First-principles data

crystal	space group	system	functional	remark	result	experiment
tetragonal TaMoIr2	#123	-	DFT-PBEsol	-	ΔEf -0.5 eV/atom	-
Nb4C3Si MAX phase	-	-	DFT-PBEsol	-	a 3.156 Å; c-axis length 22.87 Å; density 7.336 g/cc; ⟨dNN⟩ 2.255 Å	-
cubic trinickel phosphide (Ni3P)	#221	-	DFT (LDA)	-	average DOS within approximately ±0.2 eV of the Fermi level 0.940 states/eV per atom; average vF 2.313 10⁵ m/s	-
orthorhombic CdCoF4	#65	-	PBEsol+U	doubtful	reciprocal of the direction-averaged inverse hole effective mass 7.181 m_0	-
WMoN3F3	Cm	-	PET-OMat-S (machine-learned potential)	-	bulk modulus B0 90 GPa	-
tetragonal Lu2ScAlO6	#87	P = 4 GPa	DFT-r2SCAN	-	electron band mass 0.86 m_0	-
monoclinic PbCdTe2	#12	-	MACE-MPA-0 (machine-learned potential)	without LO-TO splitting	top zone-centre optical mode 102 cm^-1	-
Ga4Al4P7Sb	Pm	-	PET-MAD-S 1.6 (machine-learned potential)	-	ΔEf -0.6 eV/atom	-
orthorhombic Ba2SrTi3O9	#65	under biaxial strain of +2% in the (001) plane	DFT-PBEsol	-	energy relative to the unstrained structure 10.00 meV/atom; mean in-plane stress σ∥ (positive = tensile) 6.541 GPa	-
monoclinic HfWO5	#6	+2.4% shear deformation between [010] and [001]	AM05	-	reciprocal of the direction-averaged inverse hole effective mass 2.009 m_0; energy relative to the unstrained structure 1.002 meV/atom; shear stress σs 1.048 GPa	-
Cs2SnPbCl6	P4/mmm	at 8 GPa	PET-MAD-S 1.6 (machine-learned potential)	-	mean atomic volume 29 Å3/atom	-
tetragonal barium peroxide	-	-	DFT-PBEsol	-	mean atomic volume 16 Å3/atom	volume = 16.52 Å³/atom (diffraction)
trigonal Mn2Sb2O5	#164	-	DFT (LDA)	-	net magnetic moment μ 1.1 μB/atom	-
tetragonal Hf2Ta5C7	#139	ε_[110] = +2%, uniaxial	DFT-PBE	-	average lateral strain -0.286 %	-
β-LiAl	Fd-3m	-	DFT-PBE	-	average DOS within approximately ±0.2 eV of the Fermi level 0.179 states/eV per atom; average vF 5.533 10⁵ m/s	-
orthorhombic HfZr2VO8	#21	-	DFT-PBEsol	-	largest atomic spin magnetic moment 0.970 Bohr magnetons	-
trigonal Al4TeSeS2	#156	P = 6 GPa	PET-OMAD-S+D3(BJ) (machine-learned potential)	-	frequency of the lowest Γ-point optical mode (negative values denote imaginary frequencies) 31.97 cm^-1	-
SnO	Pmn21	-	rev-vdW-DF2	-	theoretical E_gap 1.4 eV	SnO (P4/nmm): band gap = 0.7 eV (indirect, optical absorption)
orthorhombic BiSbO2Se2	#65	-	optB88-vdW	-	average DOS within approximately ±0.2 eV of the Fermi level 0.486 states/eV per atom	-
NaLaHf2O6	Fm-3m	at 12 GPa	DFT-PBE	-	bulk modulus B0 216 GPa	-
hexagonal LuGaO3	#194	-	DFT-PBEsol	-	electron band mass 0.33 m_0	-
indium monoselenide (InSe)	-	sheet	DFT-HSE06	-	theoretical Eg (direct) 2.221 eV	-
orthorhombic HgZnPI	#25	ε_biax = +2% in the (001) plane, all other strains zero	DFT (LDA)	-	reciprocal of the direction-averaged inverse hole effective mass 0.362 m_0; energy relative to the unstrained structure 8.576 meV/atom; mean in-plane stress σ∥ (positive = tensile) 2.405 GPa	-
trigonal Mg2CdZn3O6	#156	under biaxial strain of +2% in the (11-20) plane	PBE+D3	-	reciprocal of the direction-averaged inverse hole effective mass 1.150 m_0	-
Tl2FBr	Amm2	at 8 GPa	PET-MAD-S 1.6 (machine-learned potential)	-	mean atomic volume 22 Å3/atom	-
Cu2CdWO4	I4mm	-	SevenNet-0 (machine-learned potential)	-	mean atomic volume 17 Å3/atom	-
tetragonal MgSn2ZnO4	#107	-	PBE+D3	-	ΔEf -1.4 eV/atom	-
ScTaO2S2	R-3m	-	SevenNet-0 (machine-learned potential)	without LO-TO splitting	top zone-centre optical mode 653 cm^-1	-
tetragonal Mn2Co3Au3	#115	-	DFT-PBEsol	-	net magnetic moment μ 1.5 μB/atom	-
tungsten (W)	-	-	DFT-PBE	-	mean atomic volume 16 Å3/atom	volume = 15.85 Å³/atom (diffraction)
orthorhombic MnFe2Co	#47	-	DFT-PBE	doubtful	net magnetic moment μ 0.6 μB/atom	-
triclinic H2TeO3	#1	-	rev-vdW-DF2	-	theoretical E_gap 3.3 eV	-